Calculated properties

With PET-OMat-S (machine-learned potential), we obtain for trigonal BaSi2 in P-3m1 a B0 of 49 GPa. In the lab, BaSi2 (Pnma) shows a bulk modulus of 27.94 GPa (powder, high-pressure X-ray diffraction). With DFT-PBEsol, we obtain for orthorhombic VWN2 in No. 25 a longest W–X distance (X = first-shell neighbor) of 2.141 angstrom. Calculations on tetragonal PbAl2Te4 in No. 97 with SCAN yield a softest optical mode frequency at q = 0 (negative if unstable) of -56.82 cm-1. Calculations on orthorhombic Pt3GeSi in No. 63 ((001) in-plane biaxial strain of -3%) with DFT-r2SCAN yield a V/N of 15.2 Å³ per atom. With Buckingham (force field), we obtain for anatase titanium(IV) oxide ((110) in-plane biaxial strain of +0.5%) a V/N of 11.4 Å³ per atom. In the lab, unstrained TiO2 (I41/amd) shows a volume of 11.36 Å³/atom (diffraction). With DFT-PBEsol, we obtain for orthorhombic K2Sr3La2O7 in No. 71 (under uniaxial strain of +1.2% in the [100] direction) an elastic strain energy of 0.892 meV atom⁻¹ and a σ_uniaxial (tensile > 0) of 1.418 GPa. Calculations on orthorhombic Y2ScInN4 in No. 47 (sheared by +4.5% between the [100] and [010] axes) with DFT (LDA) yield a hole conductivity effective mass (directional harmonic mean) of 0.342 m₀, an elastic strain energy of 10.79 meV atom⁻¹ and a σ_shear of 5.971 GPa. With BLYP, we obtain for rhombohedral Ag2Cu2Al in No. 160 (under uniaxial strain of +1.2% in the [0001] direction) a V/N of 16.2 Å³ per atom. With DFT-r2SCAN, we obtain for tetragonal LaAlSi in No. 109 ((001) in-plane biaxial strain of +2%) a V/N of 23.6 Å³ per atom. With optB88-vdW, we obtain for orthorhombic GaAl2BN4 in No. 25 (4 GPa) a me* of 0.34 m₀. Calculations on rhombohedral ZnHfO3 in No. 161 with SevenNet-l3i5 (machine-learned potential) yield a V/N of 11.9 Å³ per atom. With SevenNet-0 (machine-learned potential), we obtain for tetragonal Ti3SnS8 in No. 115 (10 GPa) a V/N of 17.2 Å³ per atom. Calculations on ScYAl2O6 in R32 with SevenNet-l3i5 (machine-learned potential) yield a ΔHf of -3.21 eV/atom. With DFT-PBEsol, we obtain for monoclinic GaAlN2 in No. 8 (Cm-ordered, unlike-pair fraction 56%) a ΔHf of -1.07 eV/atom. With rev-vdW-DF2, we obtain for orthorhombic Nb3CN2 in No. 71 (remark: doubtful: it includes the strain energy of another functional's geometry) a ΔHf of -1.03 eV/atom. Calculations on In3As2Sb in Cm (Cm order with 50% unlike pairs) with DFT-r2SCAN (remark: doubtful: it includes the strain energy of another functional's geometry) yield a ΔHf of -0.33 eV/atom. With PET-OMAD-S+D3(BJ) (machine-learned potential), we obtain for rhombohedral InSb3S6 in No. 160 a B0 of 48 GPa. With MACE-MPA-0+D3(BJ) (machine-learned potential), we obtain for tetragonal Sr2HfTiO6 in No. 83 a V/N of 12.9 Å³ per atom. Calculations on cubic PtPdSi in No. 216 with RPBE yield a DOS within ~0.4 eV of EF of 0.415 states/eV per atom. With PET-OMAD-S (machine-learned potential), we obtain for tetragonal HfZr3O8 in No. 121 ((110) in-plane biaxial strain of -1.6%) an elastic strain energy of 5.324 meV atom⁻¹ and a mean in-plane stress (negative in compression) of -5.012 GPa. With DFT-PBE, we obtain for tetragonal Pb2AlTaO6 in No. 123 ((001) in-plane biaxial strain of +1%) (remark: doubtful) a me* of 0.44 m₀. Calculations on orthorhombic FeNiB2 in No. 38 (under uniaxial strain of +2% in the [010] direction) with AM05 yield a DOS within ~0.2 eV of EF of 0.486 states/eV per atom, an average vF of 2.851 10⁵ m/s, a spin polarization ratio near the Fermi energy of 0.83 % and a max. atomic spin moment ms of 0.962 μB. With MACE-MPA-0 (machine-learned potential), we obtain for tetragonal Ba2HfNbO6 in No. 123 (remark: without LO-TO splitting) a highest optical phonon frequency at Γ of 627 cm-1. With SevenNet-l3i5 (machine-learned potential), we obtain for rhombohedral BaHfO2F2 in No. 160 a V/N of 14.9 Å³ per atom. With vdW-DF-cx, we obtain for hexagonal Si3P4 in No. 176 (remark: doubtful: it includes the strain energy of another functional's geometry) a ΔHf of 0.13 eV/atom. Calculations on orthorhombic Cu (copper) in No. 63 with DFT-PBE (remark: doubtful: it includes the strain energy of another functional's geometry) yield a total energy with respect to the I4/mmm structure of 104.8 meV atom⁻¹. With DFT-PBE, we obtain for monoclinic Si3Ge3N8 in No. 6 ((001) in-plane biaxial strain of -2.25%) (remark: doubtful) a hole conductivity effective mass (directional harmonic mean) of 1.433 m₀. With DFT-r2SCAN, we obtain for tetragonal Sr3ZrRuO7 in No. 107 a magnetic moment per atom of 0.18 μ_B/atom. With DFT-r2SCAN, we obtain for rhombohedral copper scandium oxide a B0 of 150 GPa. Calculations on rhombohedral Al4P3Sb in No. 160 (under uniaxial strain of -1% in the [0001] direction) with rev-vdW-DF2 yield a computed electronic band gap of 0.21 eV. With PBE+U, we obtain for rhombohedral AgCrS2 (silver chromium disulfide) in No. 160 ((0001) in-plane biaxial strain of +2%) a computed electronic band gap of 0.66 eV. Calculations on rhombohedral Bi2Te3 (dibismuth tritelluride) in No. 166 ((0001) in-plane biaxial strain of -0.75%) with PBE+D3(BJ) yield an elastic strain energy of 0.891 meV atom⁻¹ and a mean in-plane stress (negative in compression) of -0.509 GPa.